Simulation summary

Formula & Space group & Case & Functional & Remark & Result & expt. \\
\hline
ZrPtSe4 & P2/m & - & PBE+D3(BJ) & without LO-TO splitting & highest phonon wavenumber at q = 0 (without LO–TO splitting) 240 cm^-1 & - \\
GeTiO$_{4}$ & Cmmm & lattice parameters set to GeSiO$_{4}$ values & PBE & - & theoretical E$_{g}$ 1.50 eV & - \\
MoGeSi & Cmmm & - & revPBE & - & density of states N(E) averaged over approximately E$_{F}$ ± 0.2 eV 0.143 states/eV per atom & - \\
ZrNbN$_{2}$ & P4/mmm & under biaxial strain of +1% in the (001) plane, other dimensions fixed & r2SCAN+rVV10 & - & density of states N(E) averaged over approximately E$_{F}$ ± 0.2 eV 0.444 states/eV per atom & - \\
Sb2S2Te & I4/mmm & at 8 GPa & PBEsol & without LO-TO splitting & highest phonon wavenumber at q = 0 (without LO–TO splitting) 334 cm^-1 & - \\
TaTiSiGe & Pmm2 & lattice parameters set to ZrTiSiGe values & PBEsol & doubtful & theoretical E$_{g}$ 0.00 eV & - \\
ordered Ta$_{0.5}$Nb$_{0.5}$ & P2$_{1}$/m & - & PBEsol & - & density of states N(E) averaged over approximately E$_{F}$ ± 0.2 eV 1.340 states/eV per atom; ⟨v$_{F}$⟩ 4.290 10⁵ m/s & - \\
HfZr$_{2}$SiO$_{8}$ & P$\bar{4}$m2 & - & LDA & doubtful: it includes the strain energy of another functional's geometry & ΔH$_{f}$ -3.36 eV atom⁻¹ & - \\
Cu2Sb-type Mn$_{2}$Sb & - & - & r2SCAN & - & density of states N(E) averaged over approximately E$_{F}$ ± 0.4 eV 0.593 states/eV per atom; max. atomic spin moment m$_{s}$ 3.801 Bohr magnetons & ordered moment = 2.13 μB (single crystal, for Mn, single-crystal neutron diffraction extrapolated to 0 K) \\
SbCrF$_{7}$ & P2$_{1}$/m & - & r2SCAN & - & total magnetic moment per atom 0.00 μ_B/atom & - \\
PtAg$_{2}$NiSi$_{4}$ & Pm & - & MACE-MPA-0 (machine-learned potential) & - & ΔH$_{f}$ -0.14 eV atom⁻¹ & - \\
Hf$_{6}$C$_{5}$ & C2/m & +0.8% biaxial strain parallel to (001) & PBEsol & - & maximum first-shell bond length around hafnium 2.347 Å; lattice strain perpendicular to the (001) planes -0.424 % & - \\